{"compound": "SrPtAs₂", "space_group": "No. 63", "method": "DFT-r2SCAN", "interband contribution to ε2 at 0.5 eV": 40, "interband contribution to ε2 at 0.75 eV": 45, "interband contribution to ε2 at 1 eV": 25, "interband contribution to ε2 at 1.25 eV": 17, "interband contribution to ε2 at 1.5 eV": 13, "interband contribution to ε2 at 2 eV": 10}
{"compound": "V3Mo3Si2", "space_group": "Pmm2", "method": "DFT-r2SCAN", "reflectivity for light of wavelength 450 nm [%]": 59, "reflectivity for light of wavelength 550 nm [%]": 60, "reflectivity for light of wavelength 633 nm [%]": 62, "reflectivity for light of wavelength 650 nm [%]": 61}
{"compound": "HfFe₄Rh", "space_group": "No. 216", "method": "DFT-r2SCAN", "hafnium 5d occupation number per atom": 3.2, "occupied Hf 5d band centre relative to EF [eV]": -2.67, "iron 3d occupation number per atom": 6.7, "occupied Fe 3d band centre relative to EF [eV]": -2.65, "rhodium 4d occupation number per atom": 8.3, "occupied Rh 4d band centre relative to EF [eV]": -2.78}
{"compound": "Na2CaHfSe4", "space_group": "P2/m", "method": "DFT-r2SCAN", "hole eff. mass (b direction) [m0]": 0.25, "hole eff. mass (3° from a) [m0]": 0.91, "effective mass of holes at 3° to the ab-plane normal [m0]": 7.1}
{"compound": "Zr2IrSi", "space_group": "P21/m", "method": "DFT-r2SCAN", "reflectivity for light of wavelength 450 nm [%]": 43, "reflectivity for light of wavelength 550 nm [%]": 51, "reflectivity for light of wavelength 633 nm [%]": 54, "reflectivity for light of wavelength 650 nm [%]": 55}
{"compound": "Ni2Ge(BO3)2", "space_group": "R-3", "method": "r2SCAN+U+rVV10", "net magnetic moment μ [μB/atom]": 0.00}
{"compound": "Er5(BO3)2F9", "space_group": "C2/c", "method": "DFT-r2SCAN", "ΔE(VB1–VB2) [eV]": 0.00}
{"compound": "Ba₃Cu₃Sc₄O₁₂", "space_group": "No. 140", "method": "DFT-HSE06", "size of the largest magnetic moment inside any copper atomic sphere [Bohr magnetons]": 0.67, "size of the largest magnetic moment inside any oxygen atomic sphere [Bohr magnetons]": 0.16, "measured": "ordered moment = 1 μB (tetragonal perovskite-derived 334 phase, powder, for Cu, 2 K, isothermal magnetization)"}